DFT results

compound, space group, system, method, remark, result, expt.
ordered In₀.₇₅Al₀.₂₅As, P3m1, -, DFT-HSE06, -, volume per atom 27 Å³ per atom, -
rock-salt NaF, Fm-3m, -3% biaxial strain in the (111) plane, HSE06+BSE, -, E_B of the lowest-lying direct exciton 1.793 eV; energy of the first bright exciton 7.010 eV; refractive index at 589 nm including excitonic effects 1.417, "unstrained NaF (Fm-3m): exciton binding energy 0.8 eV, refractive index 1.327 (298 K)"
Sn₂HfO₆, P3̄1m, +1.2% [0001] uniaxial strain, DFT-r2SCAN, -, average strain perpendicular to the loading direction -0.336 %, -
ZrTiSe4, C2/m, -, rVV10, -, volume per atom 24 Å³ per atom, ZrTiSe4 (P2/m): volume 23.13 Å³/atom (diffraction)
AlRh₄Mg₃, P4/mmm, -, DFT-PBEsol, -, bulk modulus B_0 143 GPa, -
SnLu₂Se, R3̄m, -, PET-OMat-S (machine-learned potential), -, volume per atom 26 Å³ per atom, -
SrLiSb, P4/nmm, -, WC, -, calculated energy gap 0.7 eV, -
L12 CoNi₃, Pm3̄m, -, PBEsol+DMFT, -, largest long-lived d-shell local moment in the paramagnetic state 1.416 μ_B; highest instantaneous on-site magnetic moment of the d electrons 1.796 μ_B; m*/m_band 3.157, -
TiCrCN, R3m, under 7.5 GPa pressure, optB88-vdW, -, net magnetization 0.4 Bohr magnetons per atom, -
AlB₂PAs₂, Imm2, +2.4% [010] uniaxial strain, DFT-r2SCAN, without LO-TO splitting, highest optical phonon frequency at Γ 669 cm^-1, -
NiRh₂Ta, P4/mmm, -, optB88-vdW, -, heat of formation -0.5 eV/atom, -
Ba2AlTaO6, Fm-3m, -, WC, -, calculated energy gap 3.6 eV, -
AgAcOSe, P4/nmm, (110)-plane biaxial strain: +0.5%, HLE17, -, calculated smallest valence-to-conduction band gap at the same k-point 1.891 eV, -
Nb3TiMo4, P4/mmm, -, DFT-HSE06, -, heat of formation -0.1 eV/atom, -
Bi₃Cs₃Te₂SSe₃, Cm, -, r2SCAN+rVV10, doubtful, hole effective mass (harmonic mean over directions) 0.770 m0, -
Mg₃BeTe₄, P4̄3m, -, PBEsol+U+D3(BJ)-ATM, -, calculated energy gap 2.5 eV, -
Al₃BaSi, I4mm, -, DFT-PBEsol, -, calculated energy gap 0.0 eV, -
Co₂Nb, Fd3̄m, -, DFT-HSE06, -, volume per atom 12 Å³ per atom, volume 12.95 Å³/atom (diffraction)
GaAgZr, F4̄3m, -, DFT-PBEsol, -, Hill-averaged shear modulus G_H 41.31 GPa; E_VRH 110.4 GPa; elastic stiffness coefficient c11 150.9 GPa; elastic stiffness coefficient c12 93.75 GPa; elastic stiffness coefficient c44 52.90 GPa; Poisson's ratio (Voigt–Reuss–Hill average) 0.337, -
CoPSe, P213, on the lattice of RhPSe, DFT-PBEsol, -, lowest zone-center optical phonon frequency (negative if imaginary) 139.5 cm^-1, -
InSbO₄, P2₁/c, -, GAM, doubtful: it includes the strain energy of another functional's geometry, heat of formation -1.4 eV/atom, -
WN₂, Fd3̄m, (001)-plane biaxial strain: +3.6%, DD-r2SCANH, -, calculated smallest valence-to-conduction band gap at the same k-point 1.057 eV, -
Cd₃Mg₂SSe₄, Imm2, -, PET-MAD-S 1.6 (machine-learned potential), -, bulk modulus B_0 50 GPa, -
CuAu-ordered AlCuSe₂, -, -0.8% [110] uniaxial strain, r2SCAN+D3(BJ), -, lowest zone-center optical phonon frequency (negative if imaginary) 52.24 cm^-1, -
Ga₃AlCaO₇, P1, -, DFT-PBEsol, -, total (electronic + ionic) dielectric constant 12, -
ZnCu₂Sc₃, P4/mmm, -0.5% [110] uniaxial strain, DFT-PBEsol, -, calculated energy gap 0.0 eV, -
V₅Si, Cmmm, -, PBEsol+DMFT, -, largest long-lived d-shell local moment in the paramagnetic state 0.347 μ_B; highest instantaneous on-site magnetic moment of the d electrons 1.895 μ_B; m*/m_band 1.304, -
AgZn2Ga, R3m, +1.12% shear strain between [1-100] and [11-20], DFT-r2SCAN, -, average DOS within approximately ±0.2 eV of the Fermi level 0.263 states/eV per atom; ⟨v_F⟩ 10.37 10⁵ m/s; energy relative to the unstrained structure 0.152 meV atom⁻¹; shearing stress (τ) 0.211 GPa, -
2H delafossite CuYO₂, -, -, DFT-PBEsol, -, calculated energy gap 2.6 eV, CuYO2 (phase not stated): optical gap 3.5 eV
MgRaSbH, P3m1, -, DFT-PBEsol, -, bulk modulus B_0 35 GPa, -
GaInCu₂Se₂Te₂, C2, "(001) biaxial strain, ε_∥ = +3%, ε_⊥ = 0", DFT-HSE06, -, calculated energy gap 0.8 eV, -
NiAs-type AlAs, P63/mmc, -, MS1, -, volume per atom 18 Å³ per atom, AlAs (F-43m): volume 22.67 Å³/atom (diffraction)